Calculated properties

Task: estimate the WC result for C14 ZrMn2 (P63/mmc) (remark: doubtful).
Answer: net magnetic moment 0.31 μB/atom

Task: estimate the MS2 result for FeSe2 (Pnnm, no. 58) (on the lattice of FeTe2).
Answer: net magnetic moment 0.63 μB/atom

Task: estimate the PBE+U result for GdNi6As4 (P-6m2, no. 187).
Answer: net magnetic moment 0.65 μB/atom

Task: estimate the SCAN result for IrCo (R-3m).
Answer: net magnetic moment 0.00 μB/atom

Task: estimate the PBE result for CoAu2InP7 (P21/m, no. 11).
Answer: net magnetic moment 0.00 μB/atom

Q: What does LDA (VWN) give for ordered VS0.5Se1.5 (P3m1, no. 156)?
A: The net magnetic moment is 0.18 μB/atom.

Q: What does PBEsol give for La3FeAl2O9 (P4/mmm, no. 123) (+0.8% biaxial strain in the (001) plane)?
A: The net magnetic moment is 0.16 μB/atom.

Q: What does r2SCAN+D3(BJ)-ATM give for Mg5CuO6 (Cm, no. 8)?
A: The net magnetic moment is 0.08 μB/atom.

Task: estimate the PBE result for Fe3SnSi (R3m, no. 160) (+2% biaxial strain in the (0001) plane, other dimensions held).
Answer: net magnetic moment 1.14 μB/atom

Task: estimate the PBEsol result for IrCo2Pt (I-4m2, no. 119) (+1% biaxial strain in the (100) plane, other dimensions held).
Answer: net magnetic moment 0.82 μB/atom

Task: estimate the LDA result for Fe3Ni3Se8 (C2/m) (-1.5% biaxial strain in the (001) plane).
Answer: net magnetic moment 0.09 μB/atom

Q: What does PBE give for Co2Ti2SiGe (P-6m2, no. 187) (on the lattice of Co2Ni2SiGe)?
A: The net magnetic moment is 0.37 μB/atom.

Task: estimate the HSE06 result for V2STe2 (P3m1, no. 156).
Answer: net magnetic moment 0.00 μB/atom

Task: estimate the PBE result for Fe2CoNi (P4/mmm, no. 123) (-1.5% uniaxial strain along [100]).
Answer: net magnetic moment 1.76 μB/atom

Task: estimate the PBE result for Fe3TeO6 (R3, no. 146) (+1.5% uniaxial strain along [0001]).
Answer: net magnetic moment 0.41 μB/atom

Q: What does PBE+U give for LiFeS2O8 (C2/m)?
A: The net magnetic moment is 0.42 μB/atom.

Task: estimate the PBE result for W3Mo2CrN6 (C2/m) (+2.4% biaxial strain in the (001) plane).
Answer: net magnetic moment 0.19 μB/atom

Task: estimate the PBE result for CuAl2-type CrSb2 (I4/mcm) (spins alternating (100) planes).
Answer: net magnetic moment 0.00 μB/atom
Experimentally, CrSb2 (I4/mcm) has a saturation moment per atom of 0.4 μB (saturation moment).

Task: estimate the PBEsol result for LuScMn4O8 (C2/m) (remark: not the ground state).
Answer: net magnetic moment 1.27 μB/atom

Q: What does r2SCAN give for Ni4TiSiO8 (F-43m, no. 216) (+1.6% uniaxial strain along [001])?
A: The net magnetic moment is 0.57 μB/atom.

Task: estimate the rev-vdW-DF2 result for MoVTi2Se8 (P2/m).
Answer: net magnetic moment 0.05 μB/atom

Q: What does PBE+U give for BaEuPbP2 (Cmc21, no. 36)?
A: The net magnetic moment is 1.40 μB/atom.

Q: What does WC give for MnCoNi2 (Pmmm, no. 47) (-4.5% uniaxial strain along [001], other dimensions held)?
A: The net magnetic moment is 0.00 μB/atom.

Task: estimate the WC result for CoCu2 (Fm-3m, no. 225).
Answer: net magnetic moment 0.52 μB/atom